First-principles data

TiCoAl₅ (space group #123) | GGA-PBEsol | bulk resistivity at room temperature: 12.1 μΩ-cm
Na2CoNiGe2 (space group P-4m2) | r²SCAN | maximum local moment m_max: 1.37 μ_B | saturation magnetization: 0.00 T | magnitude of the spin polarisation of the Fermi-level density of states: 0.0 % | energy by which FM order is favored over the best competing order: -66 meV per magnetic atom
LiHgI (space group #63) | r²SCAN+rVV10 | minimum plasma frequency over polarization directions: 0.01 eV | solar-weighted absorptance of a planar surface: 64 % | −ε1/ε2 at 633 nm: 0.00 | power reflection coefficient at 633 nm: 39 %
YSbO3 (space group P21/c) | r²SCAN+rVV10 | E_f: -2.69 eV per atom
filled skutterudite SrOs₄As₁₂ | a learned potential, Reuss's bound at 300 K, on a structure that the potential relaxed and DFT didn't | bulk modulus in the Reuss approximation at room temperature computed with a machine-learned force field: 139.9 GPa
Ba2Ca(BO3)2 (space group R-3m) | HSE06, on the structure from r²SCAN | high-frequency dielectric constant (HSE06): 3.12
CsSb₂F₇ (space group #42) | r²SCAN | E_f: -2.61 eV per atom
rock-salt SnSb (space group Fm-3m) | GGA-PBE | volume per atom: 29.6 Å³ per atom [experiment: volume 28.79 Å³/atom (diffraction)]
LiAgI₂ (space group #122) | r²SCAN | E_f: -0.85 eV per atom
Y₂GaSn₃ (space group #38) | r²SCAN | E_f: -0.59 eV per atom
Ca₄Mg₃Hg (space group #229) | r²SCAN | solar-weighted absorptance of a planar surface: 32 % | −ε1/ε2 at 555 nm: 0.38 | power reflection coefficient at 555 nm: 53 % | T_vis (daylight, 10 nm thick film): 35 % | difference in reflectivity between polarization directions at a wavelength of 555 nm: 0 points
Ga2UO6 (space group P-31m) | r²SCAN | G: 91 GPa | Young's modulus E: 238 GPa